| formula | space group | measured | functional | remark | cell volume per atom [Å^3/atom] |
|---|---|---|---|---|---|
| FeV2O4 | Fd-3m | volume 10.79 Å³/atom (diffraction) | PBE+U | - | 11 |
| wurtzite CdSe | P63mc | volume 28.05 Å³/atom (diffraction) | optB86b-vdW | - | 29 |
| cubic Al1 Zr3 | #221 | volume 21.18 Å³/atom (diffraction) | vdW-DF-cx | - | 20 |
| Co2SiO4 | Pnma | volume 10.62 Å³/atom (diffraction) | r²SCAN+D4 | - | 10 |
| FeSi-type osmium monosilicide | #198 | volume 13.22 Å³/atom (diffraction) | PET-OMat (a learned potential that was trained on PBE), at its own relaxed structure and not DFT's | - | 14 |
| α-titanium | - | volume 17.66 Å³/atom (diffraction) | HSE06+D3 | - | 16 |
| claudetite (As2O3) | P21/c | volume 15.41 Å³/atom (diffraction) | r²SCAN+D3 | - | 15 |
| hcp Y | P63/mmc | volume 33.01 Å³/atom (diffraction) | r²SCAN, at 300 K with vibrations | - | 34 |
| orthorhombic La1 Pt1 | #63 | - | PBE0 | - | 25 |
| YNiAl2 | Cmcm | - | PBE | - | 18 |
| spinel cobalt chromite | #227 | volume 10.34 Å³/atom (diffraction) | MS2 | - | 10 |
| Ba2B10O17 | P-1 | volume 10.64 Å³/atom (296 K, diffraction) | r²SCAN+D4 | - | 11 |
| monoclinic Mn3 S12 Sb4 Sm2 | #12 | volume 22.05 Å³/atom (293 K, diffraction) | PBE0 | - | 22 |
| trigonal manganese(II) bromide | #164 | - | LAK | - | 28 |
| Ba3Gd2P4S16 | Pbcn | volume 24.87 Å³/atom (293 K, diffraction) | rev-vdW-DF2 | - | 25 |
| tetragonal Ge2 Mn1 Na2 Se6 | #140 | volume 26.19 Å³/atom (153 K, diffraction) | PBE | - | 28 |
| calcite-type iron borate | #167 | volume 8.95 Å³/atom (diffraction) | BEEF-vdW | - | 9 |
| orthorhombic perovskite terbium orthoferrite | - | volume 11.39 Å³/atom (diffraction) | PBEsol | - | 11 |
| triclinic Fe1 Ge1 H6 O6 | #1 | - | PBE | - | 8 |
| orthorhombic F1 O5 Pb1 Se1 V1 | #61 | volume 14.46 Å³/atom (293 K, diffraction) | r2SCAN | - | 14 |
| orpiment (As2S3) | P21/c | volume 23.38 Å³/atom (diffraction) | r²SCAN+rVV10 | - | 24 |
| orthorhombic B3 Cs1 Ge1 O7 | #33 | volume 13.69 Å³/atom (293 K, diffraction) | HSE06 | - | 14 |
| monoclinic niobium triselenide | #11 | volume 21.39 Å³/atom (diffraction) | OFR2 | - | 22 |
| monoclinic B3 Ca5 F1 O9 | #8 | volume 12.59 Å³/atom (diffraction) | revPBE | - | 13 |
| tetragonal Ba3 Cl1 In1 S4 | #140 | volume 27.93 Å³/atom (296 K, diffraction) | r²SCAN0 | - | 28 |
| Heusler Mn₂VGa | - | volume 14.15 Å³/atom (diffraction) | PET-OMATPES (a learned potential that was trained on r²SCAN), at its own relaxed structure and not DFT's | - | 14 |
| orthorhombic manganese(III) oxide | #61 | volume 10.44 Å³/atom (diffraction) | PBE | - | 11 |
| monoclinic lanthanum oxysulfate | #15 | - | RPBE | - | 15 |
| orthorhombic lanthanum tritelluride | #63 | - | BLYP | it relaxed far from the starting structure | 51 |
| α-sodium iridate | - | - | rVV10 | - | 12 |
| monoclinic aluminum iodide | #14 | volume 41.17 Å³/atom (diffraction) | MS2 | - | 47 |
| Cs2CrO4 | Pnma | volume 20.71 Å³/atom (diffraction) | revPBE+D3 | - | 23 |